Calculated properties

Task: estimate the r2SCAN+rVV10 result for V3C (space group Pnma).
Answer: mean atomic volume 11 Å³/atom

Q: What does DFT-HSE06 give for Na2AuGaF6 (space group C2/m) (-1% biaxial strain parallel to (100))?
A: The calculated direct gap Eg,dir is 4.720 eV, the strain energy per atom is 0.789 meV per atom and the avg. in-plane stress (+ = tension) is -0.533 GPa.

Task: estimate the r2SCANh result for MgGa2SSe3 (space group P1) (uniaxially strained by +1% along [001]).
Answer: calculated direct gap Eg,dir 3.139 eV

Task: estimate the DFT-PBEsol result for Re5Ga (space group Cmmm).
Answer: Debye temperature from elastic wave velocities 279.8 K

Task: estimate the DFT-r2SCAN result for Hg3ZnTe4 (space group Amm2).
Answer: mass density 7.243 g/cm³ and mean nearest-neighbour distance 2.753 Å

Q: What does DFT-PBEsol give for ilmenite-type MgSnO3 (space group R-3)?
A: The mean atomic volume is 11 Å³/atom.

Task: estimate the rev-vdW-DF2 result for NiN4H6O4 (space group C2/m) (external pressure of 2 GPa).
Answer: threshold energy for strong absorption (10 per micrometer) 2.346 eV, reflectance at 589 nm 18.81 %, refractive index at 589 nm 2.514, optical extinction coefficient at a wavelength of 589 nm 0.192, refractive index at 193 nm 1.188 and optical extinction coefficient at a wavelength of 193 nm 0.462

Q: What does DFT (LDA) give for Mn4Co3Pt (space group P4/mmm)?
A: The C13 is 213.6 GPa, the C33 is 310.9 GPa, the C44 is 136.0 GPa, the max. atomic spin moment ms is 3.100 μB, the MAE (positive for easy axis) is 0.456 meV per atom and the MCA energy density (+ easy axis, − easy plane) is 6.341 MJ/m³.

Task: estimate the PBEsol+D3(BJ) result for C7H8N2O2 (space group Cc).
Answer: calculated energy gap 1.9 eV
Measurements on it find an optical gap of 2.49 eV (powder, diffuse reflectance).

Q: What does DFT-PBEsol give for TiSe (space group Pnma)?
A: The average DOS within approximately ±0.2 eV of the Fermi level is 0.547 states/eV per atom.

Q: What does DFT-HSE06 give for PbCdSTe (space group R3m) (+1.5% biaxial strain parallel to (0001))?
A: The calculated energy gap is 0.7 eV.

Q: What does HSE06+D3 give for O (space group P42/mnm)?
A: The lattice parameter c is 3.606 Å and the mass density is 1.390 g/cm³.
Measurements on O2 (solid, Pm-3n) find a density of 1370 kg/m³, or 1.37 g/cm³ (54.36 K, at the triple point).

Task: estimate the DFT-r2SCAN result for CoCuO4 (space group I41md) (external pressure of 12 GPa).
Answer: average DOS within approximately ±0.4 eV of the Fermi level 0.489 states/eV per atom, spin polarization P close to the Fermi level -39.68 % and max. atomic spin moment ms 0.877 μB

Q: What does DFT-PBEsol give for B2 NiTi (space group Pm-3m) (external pressure of 4 GPa)?
A: The mean atomic volume is 13 Å³/atom.
Measurements on NiTi (P21/m) at ambient pressure find a volume of 13.64 Å³/atom (diffraction).

Q: What does HISS give for Li7Cu (space group Cmmm)?
A: The average DOS within approximately ±0.2 eV of the Fermi level is 0.367 states/eV per atom.

Q: What does DFT-HSE06 give for CdAl2Te4 (space group P-42m) (in the ZnAl2Te4 lattice)?
A: The mean nearest-neighbour distance is 2.643 Å and the mean distance d_avg of the 4 nearest atoms from the Cd site is 2.769 Å.

Q: What does PET-OMat-S (machine-learned potential) give for Ta6W5Ru (space group Immm)?
A: The bulk modulus B0 is 243 GPa.

Q: What does GW (G0W0 from r2SCAN) give for BaAl2TiO6 (space group P4/mmm) (on the lattice of BaAl2HfO6)?
A: The calculated direct gap Eg,dir is 1.611 eV.

Task: estimate the BEEF-vdW result for Sc2GeTe (space group P-3m1) (remark: doubtful: it includes the strain energy of another functional's geometry).
Answer: energy relative to the ordered P63/mmc structure 138.7 meV per atom

Task: estimate the DFT-PBEsol result for AuAgCo6In4 (space group P3m1).
Answer: average DOS within approximately ±0.4 eV of the Fermi level 1.179 states/eV per atom, spin polarization P close to the Fermi level -62.52 % and max. atomic spin moment ms 1.804 μB

Q: What does r2SCAN+rVV10 give for Cu2Se3 (space group Cmcm)?
A: The mean atomic volume is 21 Å³/atom.

Q: What does MACE-MPA-0 (machine-learned potential) give for Co2Pt2Rh3 (space group R3m)?
A: The mean atomic volume is 14 Å³/atom.

Q: What does DFT-r2SCAN give for MoPt2Al4 (space group R-3m) (in the CrPt2Al4 lattice)?
A: The average DOS within approximately ±0.4 eV of the Fermi level is 0.608 states/eV per atom, the polycrystalline shear modulus in the Voigt-Reuss-Hill approximation is 78.49 GPa, the polycrystalline Young's modulus (Hill) is 206.2 GPa, the C11 is 295.3 GPa, the C12 is 131.9 GPa and the C13 is 128.0 GPa.

Q: What does PET-OMat-S (machine-learned potential) give for MoMnGaC (space group P-3m1)?
A: The polycrystalline shear modulus in the Voigt-Reuss-Hill approximation is 86.80 GPa, the polycrystalline Young's modulus (Hill) is 224.5 GPa, the C11 is 279.0 GPa, the C12 is 100.6 GPa, the C13 is 150.8 GPa and the C33 is 273.7 GPa.